First-principles data

HSE06@PBE run on GaAlAsSb [P3m1, No. 156], at 0.5 gigapascals finished: calculated smallest direct gap = 0.895 eV
EAM (force field) run on TiW [Cmmm, No. 65], (010) biaxial strain, ε = +1.6% finished: energy relative to the unstrained cell = 9.492 meV/atom, mean in-plane stress, positive in tension = 5.506 GPa
vdW-DF-C09 run on AgCo₂Ni [Pmm2, No. 25], at the lattice parameters of RhCo₂Ni finished: net moment = 0.94 μB/atom
PBEsol run on InGaO₃ II, -1.5% uniaxial deformation along [0001] finished: calculated band gap = 1.52 eV; vs expt.: unstrained InGaO3 (β-Ga2O3 type, C2/m): band gap = 3.3 eV (approximate)
MS2 run on cubic germanium(II) sulfide [Fm3̄m, No. 225] (remark: doubtful: it includes the strain energy of another functional's geometry) finished: energy relative to the Pnma structure = 67.90 meV/atom
rigid-ion Morse (force field) run on tetragonal strontium titanium oxide (remark: doubtful) finished: volume = 12.1 Å³/atom; vs expt.: volume = 11.84 Å³/atom (diffraction)
MACE-MPA-0 (machine-learned potential) run on Hf₂WC₃ [I4/mmm, No. 139] finished: lowest optical phonon at the zone centre (negative if imaginary) = 105.7 cm⁻¹
PBEsol run on YScGaN₃ [P3m1, No. 156] finished: lowest optical phonon at the zone centre (negative if imaginary) = 93.54 cm⁻¹, mean electronic relative permittivity = 9.818, long-wavelength refractive index (mean over directions) = 3.133
PBE run on CaSc₂ZrO₆ [P2₁/c, No. 14] (remark: doubtful: it includes the strain energy of another functional's geometry) finished: energy of formation = -3.22 eV/atom
PBEsol run on Fe₃NiN [Pm3̄m, No. 221] (remark: doubtful) finished: density of states within about 0.2 eV of the Fermi level = 1.053 states/eV per atom
PET-OMat-S (machine-learned potential) run on cubic ReO3 [Pm-3m] finished: volume = 13.6 Å³/atom; vs expt.: volume = 13.02 Å³/atom (diffraction)
r2SCAN run on Ru₄SiPd [P6̄m2, No. 187] (remark: doubtful: it includes the strain energy of another functional's geometry) finished: energy of formation = 0.17 eV/atom
r2SCAN run on LaNi2Ge2 [I4/mmm] finished: energy of formation = -0.72 eV/atom
LDA run on Hf₂TiC₃ [I4/mmm, No. 139] finished: density of states within about 0.2 eV of the Fermi level = 0.136 states/eV per atom
PBE run on NiCu [P6̄m2, No. 187] (remark: doubtful) finished: density of states within about 0.2 eV of the Fermi level = 0.865 states/eV per atom, spin polarisation near the Fermi level = -25.34 %, largest spin moment on one atom = 0.185 μB
PET-MAD-S 1.6 (machine-learned potential) run on rocksalt lithium chloride [Fm3̄m, No. 225], (001) biaxial strain, ε = +2% finished: energy relative to the unstrained cell = 2.600 meV/atom, mean in-plane stress, positive in tension = 1.188 GPa